r²SCAN predicts that Ag2TbSi2 [I4/mmm] has a volume of 18.4 Å³ per atom. In experiments on it, the volume is 18.29 Å³/atom (diffraction).

GGA-PBEsol predicts that a substitutional Ni impurity at the Co site in delafossite PdCoO<sub>2</sub> (1 in 7) has a density of states within about 0.4 eV of the Fermi level of 0.377 states/eV per atom, a spin polarisation near the Fermi level of 12.92 %, a net spin moment of the cell of 1.073 μB and a largest spin moment on one atom of 0.615 μB.

GGA-PBEsol predicts that ordered Mg<sub>0.2</sub>Zn<sub>0.8</sub>O [#71] has a lowest optical phonon at the zone centre (negative if imaginary) of 116.7 cm⁻¹.

HSE predicts that the (10-10) facet of Cd<sub>2</sub>HgO<sub>3</sub> (cadmium mercury oxide) [#166] (3.9 Å film) (remark: doubtful: it includes the strain energy of another functional's geometry) has a surface energy of 1.04 J/m².

r²SCAN+rVV10 gives the (110) facet of half-Heusler ZrNiGe [#216] (8.2 Å film) an electron affinity of 3.79 eV.

PET-OMAD-S+D3(BJ) (machine-learned potential) predicts that the (010) facet of Sc<sub>2</sub>Te<sub>3</sub> (scandium telluride) [#71] (8.7 Å film) has a surface energy of 0.69 J/m².

MS-B86bl gives a neutral As vacancy in a sheet of Sb<sub>3</sub>AsS<sub>6</sub> (40-atom cell) (remark: doubtful) a net spin moment of the cell of 0.500 μB and a largest spin moment on one atom of 0.034 μB.

r²SCAN+SOC gives the (111) facet of L12 NbRh<sub>3</sub> (8.9 Å film) a surface energy of 2.51 J/m².

TM gives the (100) facet of Cs<sub>2</sub>SnCl<sub>2</sub>I<sub>2</sub> [#139] (13.8 Å film) (remark: doubtful: it includes the strain energy of another functional's geometry) a surface energy of 0.17 J/m².

rVV10 gives a neutral Ga vacancy (site 1 of 3) in In<sub>3</sub>Ga<sub>3</sub>Se<sub>5</sub>Te [#156] (48-atom cell, from the pure elements) a formation energy of 1.98 eV.

HSE predicts that Hf<sub>4</sub>CN [#65] has a computed band gap of 0.00 eV.

BEEF-vdW gives a (001) film of MnNi2 (about 11 Å thick ({100} on the underlying cubic axes), with Pd for the outermost Mn) a density of states within about 0.2 eV of the Fermi level of 1.250 states/eV per atom, a spin polarisation near the Fermi level of -25.71 % and a largest spin moment on one atom of 3.175 μB.

r²SCAN+D3(BJ) gives neutral Bi on the Mg site (site 3 of 5) in intermetallic Mg<sub>14</sub>InBi [#123] (32-atom cell, from the pure elements) (remark: doubtful: it includes the strain energy of another functional's geometry) a formation energy of 0.27 eV.

HSE12s predicts that Ca substituting for Gd in GdCu4In [F-43m] (1 in 4) (remark: doubtful) has a net spin moment of the cell of 21.5 μB and a largest spin moment on one atom of 6.948 μB.

DFT-LDA gives Ga<sub>5</sub>AlAsSb<sub>5</sub> [#6] a computed gap between filled and empty levels of 0.016 eV.

GGA-PBEsol predicts that a substitutional Au impurity at the Fe site (next to 4 Fe and 4 Ga) in D03 Fe<sub>3</sub>Ga (1 in 24) has a substitution energy of 0.52 eV.